First-principles data

Calculations on calcium indium sulfide (I422) with MACE-MPA-0 (machine-learned potential) yield a lowest Γ-point phonon frequency excluding acoustic modes (imaginary reported as negative) of -42.19 cm⁻¹.
With SCAN, we obtain for cesium hexachlororhenate (Fm$\bar{3}$m) a magnetization M of 0.33 μB/atom.
Calculations on FeAl$_{5}$ intermetallic (P$\bar{6}$2m) with DFT (r2SCAN) (remark: doubtful) yield a volume of 14.1 Å3/atom.
With DFT (r2SCAN), we obtain for MnNiZn6 (I4/mmm) (at 6 GPa) an optical reflectivity at a wavelength of 589 nm of 55.29 %, a refractive index at 589 nm of 2.273, a k (589 nm) of 3.102, a refractive index at 193 nm of 0.978 and a k (193 nm) of 2.244.
With DFT-PBEsol, we obtain for NbSe (Cmcm) a volume of 17.3 Å3/atom.
With PET-OMat-S (machine-learned potential), we obtain for CoPtAl$_{2}$ intermetallic (P2$_{1}$) (+0.75% [100] uniaxial strain) an E(ε) − E(0) of 0.449 meV per atom and a uniaxial stress σ (positive in tension) of 1.405 GPa.
Calculations on Ta$_{4}$MoIr$_{3}$ intermetallic (I4/mmm) with rev-vdW-DF2 (remark: doubtful: it includes the strain energy of another functional's geometry) yield a ΔE$_{f}$ of -0.38 eV atom⁻¹.
Calculations on CsCl-type uranium arsenide with DFT-PBEsol yield a ρ of 12.68 g cm⁻³, an average nearest-neighbor distance ⟨d$_{NN}$⟩ of 2.986 angstrom, a length of lattice vector a of 3.448 angstrom and a mean bond length between the As site and its 8 nearest neighbours of 2.986 angstrom. Experiment gives UAs (NaCl type, Fm-3m) a density of 10.81 g/cm³.
With MACE-MPA-0 (machine-learned potential), we obtain for TaCrIr$_{6}$ intermetallic (P4/mmm) an isotropic shear modulus μ (Hill approximation) of 220.8 GPa, a VRH-averaged elastic modulus E of 548.5 GPa, a stiffness matrix element C11 of 669.9 GPa, a stiffness matrix element C12 of 163.5 GPa, a stiffness matrix element C13 of 234.4 GPa and a stiffness matrix element C33 of 583.8 GPa.
Calculations on CmO$_{2}$ (Fm$\bar{3}$m) (biaxially strained by -1.5% in the (111) plane) with DFT (r2SCAN) yield a volume of 13.0 Å3/atom.
With PBEsol+SOC, we obtain for Ba2RuFeO6 (Fm-3m) a computed electronic band gap of 0.00 eV.
Calculations on Ga$_{4}$AlBAs$_{6}$ (P3m1) (in the Ga$_{4}$AlBP$_{6}$ lattice) with DFT-PBEsol yield a bulk elastic modulus of 127 GPa.
With DFT-PBEsol, we obtain for NaClF6 (R-3m) a lowest Γ-point phonon frequency excluding acoustic modes (imaginary reported as negative) of -104.8 cm⁻¹.
With DFT (r2SCAN), we obtain for hafnium ruthenium palladium phosphide (Hf$_{2}$RuPdP$_{2}$) (Ama2) (remark: doubtful: two programs disagree under PBEsol) an average electron effective mass of 0.40 mₑ.
Calculations on Hf$_{4}$Ru$_{5}$Ga intermetallic (P4/mmm) with DFT-PBEsol yield a density of electronic states g(E) within roughly 0.2 eV on either side of the Fermi level of 0.227 states/eV per atom, an isotropic shear modulus μ (Hill approximation) of 104.1 GPa, a VRH-averaged elastic modulus E of 268.7 GPa, a stiffness matrix element C11 of 390.9 GPa, a stiffness matrix element C12 of 123.8 GPa and a stiffness matrix element C13 of 123.6 GPa.
With OFR2, we obtain for Mg$_{2}$PdAl intermetallic (P4/mmm) a density of electronic states g(E) within roughly 0.2 eV on either side of the Fermi level of 0.340 states/eV per atom and a mean Fermi velocity ⟨v$_{F}$⟩ of 9.094 10⁵ m/s.
Calculations on β-ditantalum nitride (+2.4% [1$\bar{1}$00] uniaxial strain) with hybrid DFT (HSE06) yield a density of electronic states g(E) within roughly 0.2 eV on either side of the Fermi level of 0.275 states/eV per atom, an E(ε) − E(0) of 9.045 meV per atom and a uniaxial stress σ (positive in tension) of 9.438 GPa.
With MACE-MPA-0 (machine-learned potential), we obtain for L10 NiFe (P4/mmm) (remark: not the ground state) a ΔE$_{f}$ of -0.05 eV atom⁻¹.
With rMS-RPBEl, we obtain for manganese boride (Mn$_{3}$B$_{4}$) (Immm) a density of electronic states g(E) within roughly 0.2 eV on either side of the Fermi level of 0.414 states/eV per atom, a spin polarization near E$_{F}$ of 5.25 % and a largest local magnetic moment (spin contribution) of 2.082 Bohr magnetons. Measurements on Mn3B4 (Immm) find an ordered moment of 0.44 μB (orthorhombic, for Mn, 4.2 K, Mn II site).
Calculations on Co2Pt2Ni3 (R-3m) (-3.6% uniaxial strain along [1-100], other dimensions held) with DFT (r2SCAN) yield a magnetization M of 0.94 μB/atom.
With PET-OMat-S (machine-learned potential), we obtain for Pt2FeCr (Pmma) a ΔE vs. Pmm2 order of -3.906 meV per atom.
Calculations on K$_{2}$LaSbTe$_{3}$S (Pm) with AM05 (remark: doubtful: it includes the strain energy of another functional's geometry) yield a ΔE$_{f}$ of -1.09 eV atom⁻¹.
With PET-OMat-S (machine-learned potential), we obtain for Hf$_{2}$RuAl$_{3}$ intermetallic (P6$_{3}$/mmc) (+2.4% [11$\bar{2}$0] uniaxial strain) a volume of 17.0 Å3/atom.
With hybrid DFT (HSE06), we obtain for cesium potassium fluoride (CsK$_{2}$F$_{3}$) (P$\bar{3}$m1) a computed direct gap E$_{g}$,dir of 7.787 eV, an isotropic shear modulus μ (Hill approximation) of 14.85 GPa, a VRH-averaged elastic modulus E of 37.53 GPa, a stiffness matrix element C11 of 45.22 GPa, a stiffness matrix element C12 of 16.03 GPa and a stiffness matrix element C13 of 18.40 GPa.
Calculations on C$_{4}$H$_{5}$N$_{3}$O$_{2}$ (P1) (under 4 GPa) with r2SCAN+D3(BJ) yield a length of lattice vector a of 3.476 angstrom, a unit-cell edge length b of 5.398 angstrom, a cell length c of 6.087 angstrom, a ρ of 1.904 g cm⁻³, an average nearest-neighbor distance ⟨d$_{NN}$⟩ of 1.168 angstrom and a smallest first-neighbour distance of hydrogen of 1.076 angstrom. In the lab, C4H5N3O2 (P1) shows a = 3.898, b = 5.723, c = 6.267 Å (single crystal, 104.8 K, single-crystal X-ray diffraction, on the paper's own axes).
With hybrid DFT (HSE06), we obtain for Pb$_{2}$HgO$_{2}$Cl$_{2}$ (C2/m) (biaxially strained by -1.2% in the (010) plane) a computed electronic band gap of 3.08 eV.
With DFT (r2SCAN), we obtain for gallium aluminum arsenide (Ga$_{3}$Al$_{2}$As$_{5}$) (I$\bar{4}$m2) (-1.5% [100] uniaxial strain) a cell length c of 28.49 angstrom, a ρ of 4.683 g cm⁻³, an average nearest-neighbor distance ⟨d$_{NN}$⟩ of 2.444 angstrom, a smallest first-neighbour distance of aluminum of 2.442 angstrom, a largest Al–ligand distance in the first coordination shell of 2.456 angstrom and an average Poisson strain of 0.343 %.
Calculations on CrAl intermetallic (Fd$\bar{3}$m) (biaxially strained by +1.5% in the (110) plane) with DFT-PBEsol yield a magnetization M of 0.00 μB/atom.
Calculations on Pt$_{9}$AuSn$_{2}$ intermetallic (P4/mmm) (biaxially strained by +2% in the (001) plane) with DFT-PBEsol yield a volume of 16.0 Å3/atom.
With HSEsol, we obtain for Sc3InS6 (Cmc21) a computed direct gap E$_{g}$,dir of 2.658 eV.
With DFT (r2SCAN), we obtain for strontium zinc oxide (Sr$_{4}$ZnO$_{5}$) (I4) a computed direct gap E$_{g}$,dir of 3.203 eV.
With hybrid DFT (HSE06), we obtain for CsRbK2Cl4 (P2/m) a volume of 36.0 Å3/atom.